Simulation summary

According to r2SCAN+SOC, CdHfO3 (space group R-3, No. 148) (biaxially strained by +2.4% in the (10-10) plane) has a calculated Eg^dir of 3.438 eV. At the HSE06 level, Sn3Pb3S2Se4 (space group C2, No. 5) (biaxially strained by +1% in the (010) plane) shows a calculated Eg^dir of 0.370 eV. At the HSEsol level, Ag2InBSe4 (space group I-4, No. 82) shows a calculated Eg^dir of 1.532 eV. According to HSE06, Cd4SSeTe2 (space group P-42m, No. 111) ([001], [100] shear strain component = +6.75%) has a calculated Eg^dir of 1.207 eV, a total energy per atom referenced to zero strain of 9.506 meV atom⁻¹ and a shear stress of 1.457 GPa. At the r²SCAN level, PbZn3Se3Te (space group P3m1) shows a calculated Eg^dir of 1.509 eV. At the r2SCANh level, Cd5S3SeTe (space group R3m, No. 160) shows a calculated Eg^dir of 0.779 eV. When Cu2GaAlTe4 (alloy, I-42d) is measured, the band gap is 1.45 eV (nanostructure). At the HISS+SOC level, Cu2GaAlTe4 (space group I-42m, No. 121) shows a calculated Eg^dir of 1.192 eV. According to HSE06, ordered Ge0.7Si0.3 (space group R3m, No. 160) (biaxially strained by +2.4% in the (11-20) plane) has a calculated Eg^dir of 0.960 eV, a total energy per atom referenced to zero strain of 14.36 meV atom⁻¹ and an average in-plane normal stress (+ tensile, − compressive) of 4.199 GPa. According to GW (G₀W₀@PBEsol), ZrPdSn (space group F-43m, No. 216) ((111) plane strained biaxially by +2%, remaining dimensions unchanged) has a calculated Eg^dir of 1.457 eV. At the B1WC level, Ba2ZrGeO6 (space group P4/mmm, No. 123) shows a calculated Eg^dir of 3.546 eV. According to M06-SX, BSi2P (space group I-42d, No. 122) (external pressure of 12 GPa) has a calculated Eg^dir of 0.725 eV. At the HSE06 level, ordered Sc0.5Al0.5N (space group R-3m, No. 166) shows a calculated Eg^dir of 3.872 eV.